1. AsPS8Y2 (I-4m2): HSE06@PBE computed smallest valence-to-conduction band gap at the same k-point 1.498 eV
2. BaPt2S3 (P41212), +1.6% biaxial strain in the (001) plane, other dimensions held: HSE06@PBE computed smallest valence-to-conduction band gap at the same k-point 2.194 eV
3. AgSrAsS3 (Cc): HSE06@PBE computed smallest valence-to-conduction band gap at the same k-point 3.105 eV
4. Ga5P3As2 (R3m): DFT (r2SCAN) computed smallest valence-to-conduction band gap at the same k-point 1.591 eV [lab value: GaP0.6As0.4 (alloy, F-43m): smallest direct gap = 2.16 eV (polycrystal, 1e+17 carriers per cm³, 300 K, electroreflectance)]
5. GaTe, sheet: hybrid DFT (HSE06) computed smallest valence-to-conduction band gap at the same k-point 2.381 eV
6. Ge2SnTe3 (P-3m1): hybrid DFT (HSE06) computed smallest valence-to-conduction band gap at the same k-point 0.270 eV
7. Cd2HgSeTe2 (I-4m2): HSE03 computed smallest valence-to-conduction band gap at the same k-point 0.633 eV
8. ordered Hf0.5Zr0.5O2 (P-4m2), [001] axis strained uniaxially by +1.6%: GW (G0W0@PBEsol) computed smallest valence-to-conduction band gap at the same k-point 6.084 eV
9. Cu3SeTaTe3 (R3m), +1.2% (10-10) biaxial strain: r²SCAN0 computed smallest valence-to-conduction band gap at the same k-point 3.196 eV
10. ZnO (zinc oxide) (F-43m), [111] axis strained uniaxially by -3%: GW (G0W0@LDA) computed smallest valence-to-conduction band gap at the same k-point 2.123 eV [lab value: unstrained ZnO (zinc blende, F-43m): band gap = 3.27 eV]
11. chalcopyrite cadmium tin phosphide: B3PW91 computed smallest valence-to-conduction band gap at the same k-point 1.547 eV [lab value: band gap = 1.16 eV (300 K, reflectance spectra)]
12. β-vanadium pentoxide (P21/m): PBE0+D3(BJ)-ATM computed smallest valence-to-conduction band gap at the same k-point 3.932 eV [lab value: V2O5 (Pmmn): smallest direct gap = 2.3 eV (powder, diffuse reflectance)]
13. Cl2KPPb2 (P-6m2), under an applied pressure of 2 GPa: r²SCAN0 computed smallest valence-to-conduction band gap at the same k-point 1.877 eV
14. K3As (potassium arsenide) (Fm-3m): DFT (LDA) computed smallest valence-to-conduction band gap at the same k-point 0.992 eV
15. LiF (lithium fluoride) (F-43m): r²SCAN+D3(BJ) computed smallest valence-to-conduction band gap at the same k-point 8.615 eV [lab value: LiF (Fm-3m): band gap = 13.6 eV (direct, at zone centre)]
16. 6H-zinc selenide (P63mc): DFT-PBEsol computed smallest valence-to-conduction band gap at the same k-point 1.269 eV [lab value: ZnSe (zincblende, F-43m): band gap = 2.7 eV (298 K)]